L12 Fe$_{3}$Ga, -1% [110] uniaxial strain | OFR2 | volume 11.7 Å³ per atom; vs observed: unstrained Fe3Ga (Pm-3m): volume 12.67 Å³/atom (diffraction)
CI$_{4}$ (I-42m), -0.8% [110] uniaxial strain | r2SCAN+D3(BJ) | volume 37.2 Å³ per atom
Ga3AlBSb5 (R3m), +2% biaxial strain in the (0001) plane | HSE | volume 27.6 Å³ per atom
SSnTe (P3m1) | HSE03+SOC | density of states within about 0.2 eV of the Fermi level 0.177 states/eV per atom | mean Fermi velocity 3.953 10⁵ m/s
HgSeSn (R3m) | r²SCAN | computed band gap 1.81 eV
CoGaAl (P42/mmc) | GGA-PBEsol | bulk modulus 136 GPa
Fe$_{2}$MgO$_{9}$Sr$_{3}$ (P3m1) | r²SCAN | volume 11.3 Å³ per atom
CIn$_{2}$S (I-42d) | PBEsol+D3 | bulk modulus 85 GPa
Se$_{6}$TaTi$_{2}$ (C2/m) | r2SCAN+D3(BJ) | volume 22.5 Å³ per atom
AgBi$_{2}$LaLi$_{2}$ (P-3m1) | HSE (remark: doubtful: it includes the strain energy of another functional's geometry) | formation energy -0.72 eV per atom
ZrRu2Sn (Fm-3m) | GGA-PBEsol | density of states within about 0.2 eV of the Fermi level 0.117 states/eV per atom | shear modulus (Hill average) 110.0 GPa | Young's modulus (Hill average) 281.5 GPa | elastic constant C11 359.0 GPa | elastic constant C12 140.4 GPa | elastic constant C44 110.4 GPa
Cd$_{2}$MgSe$_{4}$Sn (Imm2) | mBEEF | reflectance at 589 nm 30.98 % | refractive index at 589 nm 3.284 | extinction coefficient at 589 nm 0.825 | refractive index at 193 nm 1.666 | extinction coefficient at 193 nm 1.666